crystal & space group & system & method & remark & highest phonon wavenumber at q = 0 (without LO–TO splitting) [cm^-1] & experiment \\
\hline
In$_{3}$Ga$_{3}$As$_{2}$Sb$_{4}$ & P3m1, No. 156 & - & SevenNet-l3i5 (machine-learned potential) & without LO-TO splitting & 203 & - \\
NbMnIrNi & Pmmm, No. 47 & - & r²SCAN & without LO-TO splitting & 270 & - \\
Rb$_{2}$TeO$_{4}$ & I-42m, No. 121 & - & SevenNet-0+D3(BJ) (machine-learned potential) & without LO-TO splitting & 765 & - \\
ringwoodite (Mg$_{2}$SiO$_{4}$) & - & biaxially strained by -3.6% in the (001) plane & PBEsol & without LO-TO splitting & 863 & unstrained Mg2SiO4 (spinel, Fd-3m): highest zone-centre phonon = 837 cm⁻¹ (powder, micro-Raman) \\
La4Ga3Si5 & Cm & on the lattice of Sc4Ga3Si5 & PET-OMat-S (machine-learned potential) & without LO-TO splitting & 467 & - \\
NaS$_{3}$ & Imm2, No. 44 & - & PBEsol & without LO-TO splitting & 548 & - \\
hcp Cd & - & - & PBEsol & doubtful: two programs disagree under PBEsol; without LO-TO splitting & 94 & - \\
KHI2 & I4/mcm & +3% biaxial strain in the (001) plane & PET-OMat-S (machine-learned potential) & without LO-TO splitting & 732 & - \\
ordered CdS$_{0.25}$Se$_{0.25}$Te$_{0.5}$ & P3m1, No. 156 & - & LDA & without LO-TO splitting & 275 & - \\
SnNbAsO6 & P312 & - & r²SCAN & without LO-TO splitting & 759 & - \\
CaAl$_{2}$P$_{2}$ & R-3m, No. 166 & - & r²SCAN & without LO-TO splitting & 452 & - \\
IrGaGe & F-43m & - & PBEsol & without LO-TO splitting & 177 & - \\
BaHgO2 & P63/mmc & - & PBEsol & without LO-TO splitting & 701 & - \\
MnFe$_{2}$Pt & R-3m, No. 166 & - & r²SCAN & not the ground state; without LO-TO splitting & 269 & - \\
ZrRu2Sn & Fm-3m & +1% biaxial strain in the (001) plane, other dimensions held & HISS & without LO-TO splitting & 231 & - \\
KGaO$_{2}$ & P6$_{3}$/mmc, No. 194 & lattice parameters set to KScO$_{2}$ values & LDA & without LO-TO splitting & 529 & - \\
L12 Mn$_{3}$Ge & - & +2% (001) biaxial strain, out-of-plane dimension fixed & HSE06 & doubtful; without LO-TO splitting & 218 & - \\
ordered In$_{2.5}$Ga$_{0.5}$S$_{4}$ & I-4, No. 82 & [110] axis strained uniaxially by -2% & PBEsol & without LO-TO splitting & 324 & - \\
In4P3Sb & P-43m & - & r²SCAN & without LO-TO splitting & 300 & - \\
ZrPd$_{3}$Au$_{2}$ & Cmmm, No. 65 & biaxially strained by -2% in the (001) plane & r²SCAN & without LO-TO splitting & 205 & - \\
CuPtF6 & R-3 & -2% uniaxial strain along [0001] & r²SCAN & without LO-TO splitting & 575 & - \\
Ti5Cu & Cmmm & - & HSE06 & without LO-TO splitting & 281 & - \\
anticotunnite Li$_{2}$O & - & biaxially strained by -2.4% in the (001) plane & PBEsol & without LO-TO splitting & 684 & unstrained Li2O (antifluorite, Fm-3m): highest zone-centre phonon = 520 cm⁻¹ (powder, Raman spectroscopy) \\
RuPt & P4/mmm, No. 123 & shear strain of +2.25% between the [100] and [001] directions & PET-OMAD-S (machine-learned potential) & without LO-TO splitting & 210 & - \\